Crystal & Space group & Case & Functional & Result & lab value \\
\hline
orthorhombic antiperovskite Ba3SiO & - & temperature: 300 & Boltzmann equation in PET-MAD, on a structure that the potential relaxed and DFT didn't & isotropic average of the lattice thermal conductivity κl at room temperature from MLP-based BTE calculations 1.29 W/(m K); lattice contribution to the thermal conductivity at room temperature, maximum over all directions (Boltzmann transport, machine-learnt potential) 1.45 W/(m K); smallest principal value of the MLIP-based BTE lattice thermal conductivity tensor at room temperature 1.20 W/(m K); lattice thermal conductivity anisotropy ratio κ_max/κ_min at room temperature (BTE, machine-learned potential) 1.21; directionally averaged lattice thermal conductivity κL of the isotopically pure crystal at room temperature from the phonon BTE with an ML potential 1.29 W/(m K); mean frequency-normalised phonon linewidth at room temperature from MLIP-based Boltzmann transport 5.1 % & thermal conductivity = 1 W/(m K) (polycrystal, 87% dense, 300 K, less the electrons' part, laser flash) \\
Li6PbSi & P4/mmm & compare: mixture & PBE against the same mixture & ΔE_PBE vs. competing-phase mixture 30 meV atom⁻¹ & - \\
BaAl6Ge2 & P4/mmm & wavelength: 354, thickness: 10 & r²SCAN, from the optical spectrum & ħω_p (Drude) 5.74 eV & - \\
Ga2Se3 & R3m & - & r²SCAN+rVV10 & energy cost of exfoliation per unit area (ΔE_exf) 19.6 meV/Å² & - \\